## TaMo2VS8 in Pmm2, no. 25, neutral Vac_S defect (next to 2 Mo and 1 V), 24-site supercell
r2SCAN+D3(BJ) results
density of states within about 0.4 eV of the Fermi level: 0.431 states/eV per atom

## FeRu2Nb (110) surface in P4/mmm, no. 123, thickness t = 6.6 Å
DFT (r2SCAN) results
density of states within about 0.2 eV of the Fermi level: 0.854 states/eV per atom
spin polarisation near the Fermi level: 7.79 %
largest spin moment on one atom: 3.377 μB

## TaPtSe2Te2 in Pm, sheet, 1 layer
r2SCAN+D3(BJ) results
remark: doubtful
work function: 4.4 eV

## Ga6N3P2As in Pm, no. 6
DFT (r2SCAN) results
lattice constant a: 6.156 Å
lattice constant b: 3.547 Å
lattice constant c: 8.604 Å

## BaLaNO in Pca21, neutral La vacancy, 32-atom cell
r2SCAN+D4 results
net spin moment of the cell: 3 μB
largest spin moment on one atom: 0.756 μB

## Sr2AgGa in Amm2, Ba substituting for Sr (next to 4 Ag and 3 Ga), 1 in 12
DFT-PBEsol results
substitution energy: 0.1 eV

## AgMgF4 (001) surface in P2_1/c, no. 14, thickness t = 5.4 Å
DFT (r2SCAN) results
surface energy: 0.6 J/m²

## CrTi5Si2 in P-4m2, no. 115
MACE-MPA-0 (machine-learned potential) results
volume: 14 Å³ per atom

## Ba2PI in R-3m, (11-20) surface, 9.4 Å film
hybrid DFT (HSE06) results
ionization energy: 3.4 eV

## CrRbS2O8 in P-3, no. 147
WC results
largest spin moment on one atom: 2.374 μB

## GaVO4 (gallium vanadate) in Pnc2, no. 30, Si_Ga defect, x_Si = 25%
DD-RSH-CAM results
calculated gap between filled and empty levels: 3.701 eV
net spin moment of the cell: 1 μB
largest spin moment on one atom: 0.865 μB

## CoNbGe2 in P4/nmm, neutral Ge interstitial, 32-atom cell
DFT (r2SCAN) results
largest shift of a host atom: 0.986 Å

## NiBaGe in Pnma, no. 62
DFT (r2SCAN) results
lattice constant a: 6.012 Å
lattice constant b: 4.177 Å
lattice constant c: 12.05 Å
observed: a = 5.969, b = 4.195, c = 11.993 Å (orthorhombic anti-SnFCl type, 300 K, Pnma setting, X-ray diffraction, on the paper's own axes)

## Fe2Co3Pt5 in P4/mmm, (110) surface, 3.8 Å film
DFT (r2SCAN) results
magnetic moment: 1.5 μB per atom

## CuFeI4 in C2
DFT (r2SCAN) results
lattice constant a: 8.806 Å
lattice constant b: 11.49 Å
lattice constant c: 6.229 Å

## Al2Ga2InP5 (100) surface in I-4m2, no. 119, thickness t = 5.9 Å
hybrid DFT (HSE06) results
calculated smallest direct gap: 1.239 eV